Calculated properties

1. rhombohedral Cu6Pt (#166), -3% (0001) biaxial strain, out-of-plane dimension fixed: PBEsol D(E) averaged from about 0.2 eV below to about 0.2 eV above E_F 0.311 states/eV per atom, energy relative to the unstrained structure 34.52 meV atom⁻¹, mean in-plane stress σ_∥ (positive = tensile) -16.27 GPa
2. hexagonal MoN2Ti (#187): PBE D(E) averaged from about 0.2 eV below to about 0.2 eV above E_F 0.484 states/eV per atom
3. GaBPSb (Pmm2): PBE D(E) averaged from about 0.2 eV below to about 0.2 eV above E_F 0.306 states/eV per atom, mean Fermi speed 8.002 10⁵ m/s
4. MnFe4Co3 (Pm), -0.5% uniaxial strain along [001]: PBEsol D(E) averaged from about 0.2 eV below to about 0.2 eV above E_F 0.935 states/eV per atom, degree of spin polarisation around E_F 1.17 %, largest single-site spin moment (m_max) 2.537 μ_B, energy relative to the unstrained structure 0.397 meV atom⁻¹, longitudinal stress in uniaxial tension (+) or compression (−) -1.730 GPa
5. KFe2As2 (I4/mmm): PBEsol D(E) averaged from about 0.2 eV below to about 0.2 eV above E_F 0.859 states/eV per atom, degree of spin polarisation around E_F -64.34 %, largest single-site spin moment (m_max) 0.958 μ_B
6. rhombohedral AlO3V (#148), (0001) in-plane biaxial strain of -4.5%: LAK D(E) averaged from about 0.2 eV below to about 0.2 eV above E_F 0.247 states/eV per atom, degree of spin polarisation around E_F 100 %, largest single-site spin moment (m_max) 1.828 μ_B
7. Ni3AuCu2Sn2 (Pm), -1.2% biaxial strain in the (001) plane: revPBE D(E) averaged from about 0.2 eV below to about 0.2 eV above E_F 0.534 states/eV per atom, energy relative to the unstrained structure 1.887 meV atom⁻¹, mean in-plane stress σ_∥ (positive = tensile) -0.447 GPa
8. trigonal HfS6SnZr (#156), at 4 gigapascals: r2SCAN D(E) averaged from about 0.2 eV below to about 0.2 eV above E_F 0.389 states/eV per atom
9. tetragonal NbSi2Ti (#123): LDA D(E) averaged from about 0.2 eV below to about 0.2 eV above E_F 0.594 states/eV per atom, mean Fermi speed 3.886 10⁵ m/s
10. monoclinic Nb7Zr (#10): PBE D(E) averaged from about 0.2 eV below to about 0.2 eV above E_F 1.544 states/eV per atom
11. TiNbCN (P4/mmm): rev-vdW-DF2 D(E) averaged from about 0.2 eV below to about 0.2 eV above E_F 0.383 states/eV per atom, mean Fermi speed 7.146 10⁵ m/s, G_H 195.2 GPa, Young's modulus (Voigt–Reuss–Hill average) 480.6 GPa, single-crystal elastic constant C11 540.9 GPa, single-crystal elastic constant C12 209.1 GPa [expt.: TiNbCN (alloy, Fm-3m): Young's modulus 460 GPa (sound velocity)]
12. rhombohedral C2TiW (#166): PBEsol D(E) averaged from about 0.2 eV below to about 0.2 eV above E_F 0.302 states/eV per atom, mean Fermi speed 6.207 10⁵ m/s
13. rhombohedral Pb5SiSn2 (#160): r2SCAN D(E) averaged from about 0.2 eV below to about 0.2 eV above E_F 0.201 states/eV per atom
14. tetragonal CoMoSi4 (#123): r2SCAN D(E) averaged from about 0.2 eV below to about 0.2 eV above E_F 0.317 states/eV per atom
15. orthorhombic CN3Zr4 (#65): PBE D(E) averaged from about 0.2 eV below to about 0.2 eV above E_F 0.290 states/eV per atom
16. TiPtS2Se2 (P-3m1), +1% biaxial strain in the (0001) plane: LDA (remark: doubtful) D(E) averaged from about 0.2 eV below to about 0.2 eV above E_F 0.304 states/eV per atom
17. trigonal CoCuPt (#156): r2SCAN D(E) averaged from about 0.2 eV below to about 0.2 eV above E_F 0.804 states/eV per atom, mean Fermi speed 4.121 10⁵ m/s, degree of spin polarisation around E_F -61.35 %, largest single-site spin moment (m_max) 2.048 μ_B
18. cubic AgAuInPd (#216), (111) in-plane biaxial strain of -0.75%: LDA D(E) averaged from about 0.2 eV below to about 0.2 eV above E_F 0.311 states/eV per atom, mean Fermi speed 11.77 10⁵ m/s, energy relative to the unstrained structure 1.750 meV atom⁻¹, mean in-plane stress σ_∥ (positive = tensile) -2.158 GPa
19. monoclinic FeS2Se2Ti2 (#12), at 20 gigapascals: r2SCAN+rVV10 D(E) averaged from about 0.2 eV below to about 0.2 eV above E_F 0.386 states/eV per atom
20. tetragonal CuW (#123), (001) in-plane biaxial strain of -3%: PBEsol D(E) averaged from about 0.2 eV below to about 0.2 eV above E_F 0.618 states/eV per atom, mean Fermi speed 5.928 10⁵ m/s, mean in-plane stress σ_∥ (positive = tensile) -10.79 GPa
21. SnPbGe2 (R3m), +1% uniaxial strain along [0001], other dimensions held: revPBE D(E) averaged from about 0.2 eV below to about 0.2 eV above E_F 0.117 states/eV per atom
22. tetragonal FeMn3Zn4 (#123), +3% (001) biaxial strain, out-of-plane dimension fixed: PBEsol D(E) averaged from about 0.2 eV below to about 0.2 eV above E_F 0.670 states/eV per atom, degree of spin polarisation around E_F -44.70 %, largest single-site spin moment (m_max) 2.892 μ_B, energy relative to the unstrained structure 17.99 meV atom⁻¹, mean in-plane stress σ_∥ (positive = tensile) 7.159 GPa
23. tetragonal ordered Ni3Ge0.5Si0.5 (#123), (001) in-plane biaxial strain of -3%: r2SCAN (remark: doubtful) D(E) averaged from about 0.2 eV below to about 0.2 eV above E_F 0.445 states/eV per atom
24. LaScNiO4 (I4mm), at 4 GPa: PBEsol D(E) averaged from about 0.2 eV below to about 0.2 eV above E_F 0.258 states/eV per atom, degree of spin polarisation around E_F -60.29 %, largest single-site spin moment (m_max) 0.281 μ_B
25. tetragonal CoFe2Mn (#123): LDA D(E) averaged from about 0.2 eV below to about 0.2 eV above E_F 1.383 states/eV per atom, mean Fermi speed 2.037 10⁵ m/s, degree of spin polarisation around E_F -0.02 %, largest single-site spin moment (m_max) 2.098 μ_B
26. cubic Ca2CoFeO6 (#225): PBEsol D(E) averaged from about 0.2 eV below to about 0.2 eV above E_F 0.397 states/eV per atom, degree of spin polarisation around E_F -61.19 %, largest single-site spin moment (m_max) 2.593 μ_B
27. rhombohedral CGe4Si3Sn2 (#160), at 6 gigapascals: r2SCAN D(E) averaged from about 0.2 eV below to about 0.2 eV above E_F 0.130 states/eV per atom
28. B2 CuTi (#221): PW91 (remark: doubtful) D(E) averaged from about 0.2 eV below to about 0.2 eV above E_F 0.778 states/eV per atom, degree of spin polarisation around E_F -3.35 %
29. monoclinic Ni2PdRuSi4 (#6), +1.5% strain applied along the [010] axis: PBE D(E) averaged from about 0.2 eV below to about 0.2 eV above E_F 0.273 states/eV per atom
30. orthorhombic CoFeMnNi5 (#25), (001) in-plane biaxial strain of +1.2%: PBEsol D(E) averaged from about 0.2 eV below to about 0.2 eV above E_F 0.820 states/eV per atom, degree of spin polarisation around E_F -15.35 %, largest single-site spin moment (m_max) 3.107 μ_B, energy relative to the unstrained structure 2.518 meV atom⁻¹, mean in-plane stress σ_∥ (positive = tensile) 2.987 GPa
31. hexagonal CeCuSn (#186): r2SCAN D(E) averaged from about 0.2 eV below to about 0.2 eV above E_F 1.531 states/eV per atom, degree of spin polarisation around E_F 95.80 %, largest single-site spin moment (m_max) 0.868 μ_B
32. simple cubic Sb: rev-vdW-DF2 (remark: doubtful) D(E) averaged from about 0.2 eV below to about 0.2 eV above E_F 0.502 states/eV per atom